DFT results

Compound	Space group	Case	Method	Remark	Volume [Å³ per atom]	experiment
AgMnO2	C2/m	-	PET-OMat-S (machine-learned potential)	not the ground state	13.2	-
AlLu	Pm-3m	uniaxial [001] strain of -0.8%	HSE06 hybrid DFT	-	21.7	-
Cu3NaSe2	P-3m1	-	HSE06 hybrid DFT	-	24.0	-
CuRhIn4	I422	-	GGA-PBEsol	-	19.1	-
TaHf2YO8	I-4m2	-	GGA-PBEsol	-	13.4	-
Zn2MgS3	Immm	-	DFT-LDA	-	16.1	-
CrB4	Immm	-	PET-OMat-S (machine-learned potential)	-	7.4	volume = 7.45 Å³/atom (diffraction)
In4NP3	R3m	biaxially strained by +1% in the (0001) plane	HSEsol	-	22.7	-